Task: estimate the HISS+SOC result for ZnBe3SeTe3 (Pm).
Answer: volume 22.4 Å³ per atom

Q: What does PBEsol give for lithium ozonide (LiO3) (Imm2)?
A: The volume is 9.4 Å³ per atom.
Experimentally, it has a volume of 9.78 Å³/atom (diffraction).

Task: estimate the GFN1-xTB (tight binding) result for Al4P2AsSb (I-42m).
Answer: volume 22.2 Å³ per atom

Q: What does PBEsol give for InHgCuTe2S (P1)?
A: The volume is 27.9 Å³ per atom.

Task: estimate the PBEsol result for TaLaN2Se (P4mm).
Answer: volume 18.5 Å³ per atom

Q: What does r2SCAN give for HfNiCuIn (F-43m)?
A: The volume is 15.5 Å³ per atom.

Q: What does LDA give for TiVMoPt (F-43m)?
A: The volume is 14.2 Å³ per atom.

Q: What does r2SCAN give for ZnMg5Te6 (P-31m) (-2% [0001] uniaxial strain)?
A: The volume is 25.6 Å³ per atom.

Task: estimate the PET-MAD-S 1.6 (machine-learned potential) result for hexagonal-diamond Ge (P63/mmc) (+1.5% uniaxial strain along [1-100]).
Answer: volume 23.2 Å³ per atom
As measured, unstrained Ge (Fd-3m) has a volume of 22.63 Å³/atom (298 K, diffraction).

Q: What does PBEsol give for BaSrZn2SiAl (P3m1)?
A: The volume is 25.9 Å³ per atom.

Q: What does HISS give for Au2BaP4 (Fddd) (ε_biax = +1% in the (010) plane)?
A: The volume is 23.5 Å³ per atom.
Experiment gives unstrained Au2BaP4 (Fddd) a volume of 22.54 Å³/atom (293 K, diffraction).

Q: What does PET-OMat-S+D3(BJ) (machine-learned potential) give for lanthanum lutetium oxide (LaLuO3) (R-3)?
A: The volume is 15.2 Å³ per atom.

Q: What does r2SCAN give for HgPdTl2F6 (C2/m)?
A: The volume is 17.5 Å³ per atom.

Task: estimate the LDA result for InAl3P2As2 (Pmm2).
Answer: volume 22.3 Å³ per atom

Q: What does PET-OMAD-S+D3(BJ) (machine-learned potential) give for Ga3InTe3S (P3m1) (ε_biax = +2% in the (0001) plane)?
A: The volume is 27.9 Å³ per atom.

Task: estimate the LDA result for Rb2CuAuC4 (Pmmm) (remark: doubtful: it relaxed to a cell whose proportions differ from the given one's by over 8%).
Answer: volume 23.4 Å³ per atom

Task: estimate the PBEsol result for SnGe12Si3 (P3m1).
Answer: volume 22.9 Å³ per atom

Q: What does EAM (force field) give for TiPdAg2 (Pmmn)?
A: The volume is 16.8 Å³ per atom.

Task: estimate the r2SCAN result for AlInPAs (Pmm2) (ε_biax = -1.2% in the (010) plane).
Answer: volume 23.8 Å³ per atom

Q: What does r2SCAN give for Au2NbTaLa (I-4m2) (remark: doubtful)?
A: The volume is 21.9 Å³ per atom.

Q: What does HSE06 give for AlSc2N3 (I4/mmm) (ε_biax = +1% in the (001) plane)?
A: The volume is 10.6 Å³ per atom.

Q: What does SevenNet-0+D3(BJ) (machine-learned potential) give for ZnHgMg4O6 (C2/m)?
A: The volume is 10.4 Å³ per atom.

Q: What does vdW-DF3-opt1 give for SrMgZnGa2 (I-4m2) (at 4 GPa)?
A: The volume is 19.9 Å³ per atom.

Q: What does r2SCAN+SOC give for W2NbC (Cmcm)?
A: The volume is 13.4 Å³ per atom.

Q: What does r2SCAN-L give for AlCu2Sc3 (P4/mmm)?
A: The volume is 17.8 Å³ per atom.

Task: estimate the SevenNet-l3i5 (machine-learned potential) result for CSi3 (P3m1) (remark: doubtful: it relaxed to a cell whose proportions differ from the given one's by over 8%).
Answer: volume 14.4 Å³ per atom

Q: What does r2SCAN+rVV10 give for NiS2 (P-3m1)?
A: The volume is 15.7 Å³ per atom.
In experiments on NiS2 (Pa-3), the volume is 15.24 Å³/atom (135 K, diffraction).

Q: What does PBEsol give for GaFe5 (Cmmm) (ε_biax = +1.6% in the (001) plane)?
A: The volume is 11.4 Å³ per atom.

Task: estimate the r2SCAN result for Fe2TaZr (P4/mmm).
Answer: volume 15.3 Å³ per atom

Task: estimate the mBEEF result for In2K3Br5 (I4/mmm).
Answer: volume 37.4 Å³ per atom

Task: estimate the r2SCAN result for SnSi3O8 (P2/m).
Answer: volume 8.8 Å³ per atom

Task: estimate the LDA result for AuKTe (F-43m).
Answer: volume 27.3 Å³ per atom
As measured, AuKTe (P63/mmc) has a volume of 30.36 Å³/atom (diffraction).